Calculated properties

Within PBEsol+DMFT at 600 K, hexagonal NiSe in P63/mmc (double counting: following, kelvin: 600) is found to have a smaller of the magnetic-ion shares of the valence and conduction band edge states in DMFT, taken as 0 when no gap exists or a wide band sets it of 0.0 %.
Within r²SCAN, BMnNTi in Cmcm, orthorhombic is found to have a density of 5.95 g/cm³, an E_hull (compound itself excluded from the hull) of 35 meV/atom, an atomisation energy per atom of 5.89 eV atom⁻¹ and a total density of states (TDOS) at E_F of 0.30 per eV per atom.
Ni2MnF8 in P-1 was studied in r²SCAN+rVV10, where its magnetization M equals 0.27 μ_B/atom.
BrCl₅Pt₃ in Cm, monoclinic was studied in r²SCAN+rVV10, where its density equals 6.64 g/cm³ and its atomisation energy per atom equals 3.42 eV atom⁻¹.
Hg₂Ho in P6̄2m, hexagonal was studied in GGA-PBEsol, where its average volume per atom equals 22.7 Å^3/atom. Experimentally, Hg2Ho (P6/mmm) has a volume of 23.07 Å³/atom (diffraction).
Cs2KLaF6 in Fm-3m was studied in HSE, where its calculated energy band gap equals 8.10 eV.
c-N₄Zr₃ in I4̄3d, cubic was studied in r²SCAN, where its density equals 7.03 g/cm³, its E_hull (compound itself excluded from the hull) equals 61 meV/atom and its atomisation energy per atom equals 6.92 eV atom⁻¹. In the lab, it shows a density of 7.15 g/cm³ (cubic (c-N4Zr3)).
NiPd in R3̄m, rhombohedral was studied in r²SCAN, where its average volume per atom equals 13.1 Å^3/atom.
HgCl in P-1 was studied in r²SCAN+rVV10, where its calculated minimum direct band gap equals 2.88 eV.
F₆KLuYb in P6̄, hexagonal was studied in r²SCAN, where its ΔE_f equals -3.98 eV atom⁻¹.
BiCePd₆ in Fm3̄m, cubic was studied in r²SCAN, where its density equals 11.68 g/cm³, its E_hull (compound itself excluded from the hull) equals 33 meV/atom, its atomisation energy per atom equals 4.36 eV atom⁻¹ and its total density of states (TDOS) at E_F equals 0.81 per eV per atom.
NaPS₃ in P2₁, monoclinic was studied in HSE, where its calculated energy band gap equals 3.92 eV.
Cs5Au2Bi in C2/m (no spin) was studied in GGA-PBE, where its density equals 4.58 g/cm³ and its atomisation energy per atom equals 1.85 eV atom⁻¹.
K2Mg4SnSb2 in I4/mmm was studied in GGA-PBE, where its calculated minimum direct band gap equals 0.58 eV.
Within HSE, F₆NaP in R3, rhombohedral is found to have a calculated energy band gap of 10.08 eV.
Within r²SCAN+rVV10, Cl₃Fe in R3̄c, rhombohedral is found to have a magnetization M of 0.00 μ_B/atom.
CsGa4As3S2 in P-4m2 was studied in r²SCAN+rVV10, where its magnetization M equals 0.00 μ_B/atom.
TaBeP in Pnma was studied in r²SCAN, where its average volume per atom equals 12.5 Å^3/atom.
Within HSEsol, AsBr₅K₂ in I4mm, tetragonal is found to have an average volume per atom of 33.8 Å^3/atom.
Ba₄Mn₃O₁₂Si in R3̄m, rhombohedral was studied in r²SCAN, where its largest local moment equals 2.46 Bohr magnetons, its J_s equals 0.14 T and its energy advantage of parallel spin alignment over the best alternative arrangement equals -70 meV per magnetic atom.
Within derived from the filling of voids (a learned potential's choice of filling), GdV(BO3)2 in R-3 (element: Li) is found to have a theoretical specific capacity for lithium insertion of 81 mAh/g.
Cs3P7 in Cm was studied in r²SCAN+rVV10, where its average volume per atom equals 34.1 Å^3/atom.
NbS₂ in R3m, rhombohedral was studied in GGA-PBE, where its average volume per atom equals 22.1 Å^3/atom.
Cl₅KPb in R32, rhombohedral was studied in HSE, where its calculated minimum direct band gap equals 2.77 eV.
Within r²SCAN+rVV10, TiNI in Pca21 is found to have a ΔE_f of -1.27 eV atom⁻¹.
Within HSE, CaMoO₆Se in P2₁, monoclinic is found to have a calculated energy band gap of 4.91 eV.
CuFe₂Na₂O₆ in C2, monoclinic was studied in r²SCAN, where its magnetization M equals 0.00 μ_B/atom.
Within HSE, CuPt-ordered In₀.₅Ga₀.₅P is found to have a magnetization M of 0.00 μ_B/atom.
AlMn₂Rh₄Sb in P4/mmm, tetragonal was studied in r²SCAN, where its magnetization M equals 1.25 μ_B/atom.
Within GGA-PBE, GeLi₈Mg in I4₁/a, tetragonal (non-spin-polarized) is found to have an average volume per atom of 17.8 Å^3/atom.
Within HSE, SiTe₄Tl₂Zn in I4̄2m, tetragonal is found to have a calculated minimum direct band gap of 1.00 eV.
Mg₂N₂Zn in I4/mmm, tetragonal was studied in HSE, where its calculated minimum direct band gap equals 3.27 eV.